| Compound | Space group | Case | Method | Remark | Result | measured |
|---|---|---|---|---|---|---|
| orthorhombic Ba3Tb2P4S16 | Pbcn, No. 60 | at the r2SCAN geometry | G0W0 and the Bethe-Salpeter equation, for the lowest exciton, which may be dark or indirect | 4f levels left out | calculated optical band gap 3.75 eV | - |
| monoclinic LaVO4 | P2_1/c, No. 14 | - | DFT-LDA | - | length of lattice vector a 6.598 Å; cell length b 7.172 Å; unit cell dimension c 8.231 Å; β 125.64 degrees | b = 7.283 Å (powder XRD at ambient pressure, on the paper's own axes) |
| alpha-SnS | Pnma | - | optB86b-vdW | - | atomic volume 24.4 Å3/atom | volume = 24.31 Å³/atom (diffraction) |
| monoclinic InSb2S4Cl | C2/m, No. 12 | - | r²SCAN+rVV10 | - | length of lattice vector a 19.934 Å; cell length b 3.849 Å; unit cell dimension c 11.530 Å; β 118.35 degrees | a = 19.877, b = 3.852, c = 11.484 Å (293 K, X-ray diffraction, on the paper's own axes) |
| skutterudite RhAs3 | - | - | MS2 | - | shear modulus of a randomly oriented polycrystal 84.0 GPa; Young's modulus of a randomly oriented polycrystal 207 GPa; isotropic Poisson ratio ν 0.235; elastic tensor component C11 251 GPa; elastic tensor component C12 70.6 GPa; elastic tensor component C13 70.6 GPa | - |
| alpha-BiB3O6 | - | - | HSE06+D3 | - | low-frequency dielectric constant 8.6 | static permittivity = 13.8 (α, single crystal, 298 K, component eps33, constant stress) |
| rhombohedral GeTe | - | - | rev-vdW-DF2 | - | length of lattice vector a 4.211 Å; unit cell dimension c 10.776 Å | a = 4.17, c = 10.71 Å (rhombohedral) |
| Bi2MnTe4 | R-3m | - | rVV10 | in its own antiferromagnetic order | net magnetization 0.00 Bohr magnetons per atom | - |
| B1 CdO | - | - | PBE0 | - | low-frequency dielectric constant 18.4 | static permittivity = 21.9 (cubic) |
| tetragonal Mn3Ta2O8 | I4_1/a, No. 88 | - | GGA-PBE | - | atomic volume 12.2 Å3/atom | volume = 11.81 Å³/atom (100 K, diffraction) |
| pyrophanite (MnTiO3) | R-3 | - | GGA-PBEsol | - | E_form -2.43 eV per atom | formation enthalpy = -1358.6 kJ/mol (pyrophanite, 298.15 K) |
| anti-La2O3-type Mg3Sb2 | - | - | PET-OMATPES (a learned potential that was trained on r²SCAN), at its own relaxed structure and not DFT's | - | atomic volume 26.2 Å3/atom | volume = 26.18 Å³/atom (diffraction) |
| EuZn2P2 | P-3m1 | - | B3LYP | - | atomic volume 21.2 Å3/atom | - |
| orthorhombic YbFeO3 | - | - | BLYP | - | atomic volume 11.6 Å3/atom | volume = 11.01 Å³/atom (diffraction) |
| tetragonal ThOS | P4/nmm, No. 129 | at the r2SCAN geometry | G0W0 and the Wannier-Mott model, for the lowest exciton, which may be dark or indirect | with the binding by the Wannier–Mott model | calculated optical band gap 2.55 eV | band gap = 2.22 eV (single crystal, single-crystal optical absorption) |
| B2 YRh | - | - | r²SCAN+D4 | - | E_form -0.86 eV per atom | formation enthalpy = -152 kJ/mol |
| orthorhombic Rb3Ti3O(PO4)3(P2O7) | Pca2_1, No. 29 | - | rVV10 | - | E_form -2.64 eV per atom | - |
| monoclinic Li3NiCoMnO6 | C2, No. 5 | - | DFT-LDA | the highest polar mode's | Γ-point TO mode frequency 594 cm-1 | - |
| orthorhombic Ir2S3 | Pbcn, No. 60 | - | revTPSS | - | calculated electronic band gap 0.95 eV | - |
| ZrTe3O8 | Ia-3 | - | PBE0 | - | atomic volume 15.7 Å3/atom | volume = 15.06 Å³/atom (293 K, diffraction) |
| orthorhombic LiBH4 | Pnma, No. 62 | - | AM05 | - | atomic volume 8.9 Å3/atom | - |
| orthorhombic SrMgSnSe4 | Fdd2, No. 43 | - | HSE06 hybrid DFT | - | calculated direct band gap 2.87 eV | - |
| A15 Mo3Si | Pm-3n, No. 223 | - | B3LYP | - | elastic tensor component C33 466 GPa; elastic tensor component C44 108 GPa; elastic tensor component C66 108 GPa | C44 = 130 GPa (single crystal, nanoindentation) |
| γ-CuCl | - | - | GGA-PBE | - | length of lattice vector a 5.429 Å | a = 5.41 Å (zincblende (B3), 298 K) |